| compound | symmetry | method | result | experiment |
|---|---|---|---|---|
| Cu1 Ga1 S4 Zn2 | P$\bar{4}$2m, tetragonal | r2SCAN | volume 19 Å^3/atom | Cu1 Ga1 S4 Zn2 (I-42m): volume 19.03 Å³/atom (299 K, diffraction) |
| α-boron trioxide | P3$_1$21, trigonal | HSE06 | clamped-ion dielectric permittivity ε(∞) 2.56; lowest Γ-point optical vibrational wavenumber 106 cm-1; frequency of the highest optical mode at the Γ point (LO–TO splitting included) 1608 cm-1 | - |